Simulation summary

monoclinic ordered Mg0.25Zn0.75S (Pm), +1.2% [010] uniaxial strain
functional: DFT (PBEsol)
energy relative to the unstrained cell: 0.637 meV/atom
uniaxial stress, positive in tension: 0.943 GPa

trigonal In2GaNAs2 (P3m1), under 4.5 GPa
functional: DFT (PBE)
change in volume: -6.798 %

cubic TiCoAl2 (Fm-3m)
functional: PET-OMat-S (machine-learned potential)
formation energy: -0.29 eV per atom

monoclinic ordered Ge0.75Si0.25 (C2/m)
functional: PET-MAD-S 1.6 (machine-learned potential)
volume: 22.1 Å³ per atom

orthorhombic ordered Ga0.75Al0.25N (Pmc21), +1.5% [100] uniaxial strain
functional: DFT (PBE)
longest distance from N to its first shell of neighbours: 1.991 Å
mean transverse strain: -0.352 %

Ge4Se3Te (P4mm)
functional: DFT-LDA
theoretical smallest direct gap: 0.536 eV

GaAlP2 (P-4m2), +3% uniaxial strain along [100]
functional: DFT (PBEsol)
energy relative to the unstrained cell: 6.809 meV/atom
uniaxial stress, positive in tension: 3.634 GPa

orthorhombic InB2AlP4 (Amm2), +2% uniaxial deformation along [001], cell otherwise fixed
functional: PET-MAD-S 1.6+D3(BJ) (machine-learned potential)
energy relative to the unstrained cell: 4.622 meV/atom
uniaxial stress, positive in tension: 4.413 GPa

cubic Ta3WC4 (Pm-3m)
functional: DFT (PBEsol)
Poisson's ratio (Hill average): 0.225
longitudinal speed of sound in a polycrystal: 6.725 km/s
transverse speed of sound in a polycrystal: 4.004 km/s
elastic Debye temperature: 597.9 K

WTe2, free-standing 2D crystal
functional: SCAN
theoretical smallest direct gap: 1.201 eV

rhombohedral KLiO8I2 (R-3m), under 2.5 GPa
functional: DFT (PBEsol)
volume: 14.5 Å³ per atom

trigonal Zr3Mo2VN6 (P3m1)
functional: SevenNet-l3i5 (machine-learned potential)
volume: 11.2 Å³ per atom

trigonal CdZn2S3 (P3m1)
functional: DFT (PBEsol)
lattice constant a: 3.883 Å
lattice constant c: 19.29 Å
density: 4.474 g/cm³
mean distance to the nearest neighbour: 2.349 Å
shortest distance from S to its first shell of neighbours: 2.308 Å
longest distance from S to its first shell of neighbours: 2.509 Å

monoclinic BiMnO3 (C2/m)
functional: rev-vdW-DF2
mean distance from the O site to its 2 nearest neighbours: 1.916 Å

H2MnFeO4 (Pmc21), -1% uniaxial strain along [010]
functional: DFT (PBEsol)
density of states within about 0.4 eV of the Fermi level: 0.403 states/eV per atom
spin polarisation near the Fermi level: -52.13 %
largest spin moment on one atom: 3.475 μB
energy relative to the unstrained cell: 0.505 meV/atom
uniaxial stress, positive in tension: -1.560 GPa

InGaAl5As7 (Cm), -2% uniaxial strain along [010]
functional: GFN1-xTB (tight binding)
volume: 22.3 Å³ per atom

rhombohedral ordered Ru3Ge0.5Si0.5 (R-3m)
functional: DFT-LDA
volume: 13.3 Å³ per atom

hexagonal ZrNiSn (P-62m), same cell size and shape as ZrNiAl
functional: WC
theoretical band gap: 0.00 eV
experiment: unstrained ZrNiSn (half-Heusler, F-43m): band gap = 0.45 eV (single crystal, optical reflectivity with Kramers-Kronig analysis)

gamma-brass Cu5Zn8
functional: RPBE
remark: doubtful
density of states within about 0.4 eV of the Fermi level: 0.195 states/eV per atom

AlBN2 (P3m1), -0.8% biaxial strain in the (0001) plane
functional: GW (G₀W₀@PBEsol)
theoretical smallest direct gap: 6.697 eV

tetragonal LuTaO4 (P-4m2), under 12 GPa
functional: HSE06@PBE
theoretical smallest direct gap: 5.021 eV

Hf2GeSiO8 (I-4), at 12 GPa
functional: PBE0@PBE
theoretical band gap: 7.57 eV

Ni3Al7 (Im-3m)
functional: DFT-LDA
density: 4.317 g/cm³
mean distance to the nearest neighbour: 2.418 Å
lattice constant a: 8.250 Å
mean distance from the Ni site to its 9 nearest neighbours: 2.428 Å

Cu2AlGaO4 (P312)
functional: PBE+D3
remark: doubtful: it includes the strain energy of another functional's geometry
formation energy: -1.73 eV per atom